Compound & Space group & System & Functional & Remark & Result & measured \\
\hline
RbBrF₂ & R3̄m & (0001) biaxial strain, ε = -0.75% & r2SCAN+D3(BJ) & - & lowest q = 0 optical phonon frequency ν_opt (minus sign if imaginary) 69.62 cm-1; relative permittivity εr (electronic contribution, averaged over directions) 2.138; zero-frequency electronic refractive index (directional average) 1.462; Δn (ne − no) 0.205 & - \\
Sc₃AgIn₂ & P4/mmm & - & GGA-PBEsol & - & lowest q = 0 optical phonon frequency ν_opt (minus sign if imaginary) 77.67 cm-1 & - \\
TeO₃ & R3̄c & 6 GPa & LDA & - & calculated bandgap 1.86 eV & TeO3 (VF3-type rhombohedral (phase I, beta-TeO3), R-3c) at ambient pressure: band gap = 3.25 eV (powder) \\
Zr₂TaC₂N & I4/mmm & - & r²SCAN & - & DOS within ~0.2 eV of EF 0.268 states/eV per atom; directionally averaged bare plasma frequency 6.328 eV; ħω_p,ab 6.453 eV; ħω_p,c 6.069 eV; mean ρ0 × λ over crystal directions 10.54 10⁻¹⁶ Ω m²; ab-plane ρ × λ 10.32 10⁻¹⁶ Ω m² & - \\
Pt₃Ge₂ & Cmcm & - & HSE06 & - & calculated bandgap 0.00 eV & - \\
SiH₃I & Pmn2₁ & - & HSE06+D3 & - & mass density 2.390 g/cm3; average nearest-neighbor distance ⟨dNN⟩ 1.671 Å; a-axis lattice constant 7.425 Å; b-axis length 6.306 Å; c-axis lattice parameter 4.689 Å; mean distance between the I site and its first-shell neighbors 2.442 Å & - \\
HfTiPd₂Cu₂Al₂ & P4̄m2 & - & PET-MAD-S 1.6 (machine-learned potential) & - & K0 146 GPa & - \\
InHI & Immm & - & GGA-PBEsol & doubtful & c-axis lattice parameter 15.13 Å & - \\
HfNi₂Si₂ & I4/mmm & - & AM05 & - & DOS within ~0.2 eV of EF 0.522 states/eV per atom & - \\
Fr2CuBr5 & P4/mmm & - & HSE06 & doubtful: it relaxed to a cell whose proportions differ from the given one's by over 8% & K0 9 GPa & - \\
InSbSSe₂ & P3m1 & shear strain of +4.5% between the [112̄0] and [11̄00] directions & rVV10 & - & calculated bandgap 0.34 eV & - \\
Y₂CuZnAs₂O₂ & P4̄m2 & (110) biaxial strain, ε = +0.8% & GGA-PBEsol & without LO-TO splitting & highest Γ-point phonon frequency 535 cm-1 & - \\
SrMgAu₂Ga₂ & P3̄m1 & - & vdW-DF-cx & - & DOS within ~0.2 eV of EF 0.373 states/eV per atom & - \\
K2ZnTe2 & Ibam & - & GGA-PBEsol & - & lowest q = 0 optical phonon frequency ν_opt (minus sign if imaginary) 47.59 cm-1 & - \\
MgCdZnTe₃ & P6₃mc & - & r²SCAN & without LO-TO splitting & highest Γ-point phonon frequency 282 cm-1 & - \\
wurtzite ZnS & P63mc & +1.5% uniaxial strain along [1-100] & PET-OMat-S (machine-learned potential) & - & volume per atom 20.4 Å³ per atom & unstrained ZnS (P63mc): volume = 19.81 Å³/atom (diffraction) \\